First-principles data

As measured, La2Ti2O7 (P21) has a volume of 12.65 Å³/atom (diffraction).
Q: What does PW91 give for pyrochlore lanthanum dititanate?
A: The V/N is 13.2 Å³/atom.

Experimentally, Ge (Fd-3m) has a volume of 22.64 Å³/atom (298 K, diffraction).
Task: estimate the GGA-PBEsol result for simple cubic germanium.
Answer: V/N 19.0 Å³/atom

Q: What does DFT-LDA give for cubic Sc$_{4}$As$_{3}$P (No. 221)?
A: The V/N is 18.8 Å³/atom.

When Sc2Si2O7 (C2/m) is measured, the volume is 11.47 Å³/atom (diffraction).
Q: What does PET-OMat-S+D3(BJ) (machine-learned potential) give for thortveitite-type scandium disilicate?
A: The V/N is 11.6 Å³/atom.

Measurements on SrSe (Fm-3m) find a volume of 30.23 Å³/atom (diffraction).
Task: estimate the GGA-PBEsol result for rock-salt strontium selenide.
Answer: V/N 29.9 Å³/atom

Task: estimate the PET-OMat-S+D3(BJ) (machine-learned potential) result for SiGe2N4 (Imma).
Answer: V/N 9.4 Å³/atom

Q: What does EAM (force field) give for MgAl2 (P-3m1)?
A: The V/N is 18.4 Å³/atom.

Task: estimate the SevenNet-l3i5 (machine-learned potential) result for tetragonal Sr$_{2}$HfSnO$_{6}$ (No. 87).
Answer: V/N 13.8 Å³/atom

Q: What does EAM (force field) give for rhombohedral CuAl$_{3}$ (No. 166)?
A: The V/N is 14.4 Å³/atom.

Task: estimate the GGA-PBEsol result for orthorhombic HfTiGe$_{2}$O$_{8}$ (No. 71).
Answer: V/N 10.4 Å³/atom

Q: What does MACE-MPA-0 (machine-learned potential) give for rhombohedral HfNbCN (No. 160)?
A: The V/N is 11.5 Å³/atom.

Task: estimate the PET-MAD-S 1.6 (machine-learned potential) result for SnWO5 (Pm).
Answer: V/N 12.8 Å³/atom

Q: What does r²SCAN give for monoclinic In$_{8}$P$_{3}$As$_{2}$Sb$_{3}$ (No. 6)?
A: The V/N is 29.8 Å³/atom.

In experiments on Ni (Fm-3m), the volume is 10.94 Å³/atom (293 K, diffraction).
Q: What does ADP (force field) give for hcp nickel (No. 194)?
A: The V/N is 10.9 Å³/atom.

Q: What does PET-MAD-S 1.6 (machine-learned potential) give for zinc-blende SiGe?
A: The V/N is 21.4 Å³/atom.

Q: What does EAM (force field) give for orthorhombic Fe$_{2}$CoPt$_{3}$Ni$_{2}$ (No. 42)?
A: The V/N is 11.9 Å³/atom.

Task: estimate the GGA-PBE result for Ti2AlC MAX phase (P63/mmc).
Answer: V/N 14.0 Å³/atom

Experiment gives InSb (F-43m) a volume of 33.85 Å³/atom (diffraction).
Q: What does PET-MAD-S 1.6 (machine-learned potential) give for β-Sn-type indium antimonide?
A: The V/N is 27.5 Å³/atom.

Q: What does GGA-PBE give for monoclinic Ni$_{3}$CuAuAg$_{3}$Sn$_{4}$ (No. 10)?
A: The V/N is 18.0 Å³/atom.

Q: What does RPBE give for L10 AgAu?
A: The V/N is 18.7 Å³/atom.

Task: estimate the PET-OMAD-S (machine-learned potential) result for tetragonal SnSi$_{2}$CGe$_{2}$ (No. 119).
Answer: V/N 18.8 Å³/atom

Measurements on CoFe (Pm-3m) find a volume of 11.66 Å³/atom (diffraction).
Task: estimate the PET-OMat-S (machine-learned potential) result for B2 CoFe.
Answer: V/N 11.5 Å³/atom

Q: What does PBE+D3 give for cubic In$_{3}$Sn (No. 225)?
A: The V/N is 27.3 Å³/atom.

Task: estimate the MACE-MPA-0 (machine-learned potential) result for rhombohedral Pb$_{2}$SSe (No. 166).
Answer: V/N 28.7 Å³/atom